Calculated properties

Formula; Space group; Case; Theory; Remark; Static k value; experiment
cubic AlN; F-43m, cubic; -; PBE; -; 8.6; AlN (F-43m): static permittivity 8.07 (film, from the ellipsometric dielectric function)
cubic RbAu; Pm-3m, cubic; (001) biaxial strain, ε = +0.75%; PBE; -; 10.0; -
2H-WSe2; -; -; PBE+D3(BJ); -; 13.3; static permittivity 16 (in the basal plane)
tetragonal BaZnNF; P4/nmm, tetragonal; -; PBE; -; 35.1; -
InAlO3; R3c; on the lattice of GaAlO3; PBEsol; -; 11.3; -
K2NaCl3; P-3m1; +2.4% biaxial strain in the (0001) plane, other dimensions held; PBE; -; 7.2; -
trigonal Al2PAs; P3m1, trigonal; under uniaxial strain of -0.8% in the [0001] direction; PBEsol; -; 11.1; -
LiH; Fm-3m; +0.8% uniaxial strain along [111]; PBEsol; -; 14.2; unstrained LiH (Fm-3m): static permittivity 13.2 (298 K, lithium-6 isotope)
SrBiO2I; Cmcm; +0.5% biaxial strain in the (010) plane; PBEsol; -; 13.9; -
wurtzite GaP; P63mc; -; PBEsol; doubtful; 12.3; GaP (zinc blende, F-43m): static permittivity 11.11 (300 K)
trigonal Mg4SnSiO8; P3m1, trigonal; -; PBEsol; -; 10.8; -
tetragonal CaPbTi2O6; P4mm, tetragonal; at 5 GPa; PBE; -; 165.6; Ca0.50Pb0.50TiO3 (alloy): static permittivity 525 (298 K, approximate, ~80 nm thick polycrystalline film)
YScInN3; P3m1; +4.5% shear strain between [11-20] and [1-100]; PBE; -; 52.8; -
trigonal MgZnTe2; P3m1, trigonal; (0001) biaxial strain, ε = -0.8%; PBEsol; doubtful; 9.6; -
MgCdSe2; R3m; -1% biaxial strain in the (10-10) plane; PBE; doubtful; 9.0; -
wurtzite AlSb; -; (11-20) biaxial strain, ε = +1.2%; PBE; doubtful; 13.4; unstrained AlSb (zincblende, F-43m): static permittivity 11